Calculated properties

FrCsAt2 [P4/mmm], -1.6% biaxial strain in the (001) plane
functional: r2SCAN+rVV10+SOC
strain-induced change in total energy: 2.128 meV atom⁻¹
mean in-plane stress σ_∥ (positive = tensile): -0.421 GPa

AlB4N3P2 [Imm2]
functional: PBEsol
remark: without LO-TO splitting
maximum zone-center phonon frequency (no LO-TO splitting): 965 cm-1

Ga2SeTe2 [Imm2, no. 44], biaxially strained by +1% in the (001) plane
functional: r2SCAN
calculated min. direct gap: 1.453 eV
observed: unstrained Ga2SeTe2 (defect zincblende with ordered vacancy planes, F-43m): band gap 1.22 eV (optical transmission and reflectance)

Nb2VMo [C2, no. 5]
functional: r2SCAN
electronic density of states near the Fermi level (within about 0.4 eV): 1.060 states/eV per atom
max. Γ phonon freq. (computed cell): 248.5 cm-1
V3Mo–Nb3Mo mixing energy (Immm endmembers as reference): 35.51 meV atom⁻¹

AgIn4Sb [C2/m, no. 12]
functional: PBEsol
electronic density of states near the Fermi level (within about 0.2 eV): 0.450 states/eV per atom
unscreened plasma energy averaged over polarisation directions: 7.499 eV
⟨ρλ⟩ (orientational average): 9.688 10⁻¹⁶ Ω m²

ZrNbAs2 [P6_3mc, no. 186]
functional: r2SCAN+D3(BJ)
electronic density of states near the Fermi level (within about 0.2 eV): 0.508 states/eV per atom

LiAgB2O4 [I-4, no. 82]
functional: PBEsol
remark: doubtful
hole effective mass (harmonic mean over directions): 2.198 m0

GaVO4 [Cmcm, no. 63]
functional: PET-MAD-S 1.6 (machine-learned potential)
volume per atom: 11.5 A^3/atom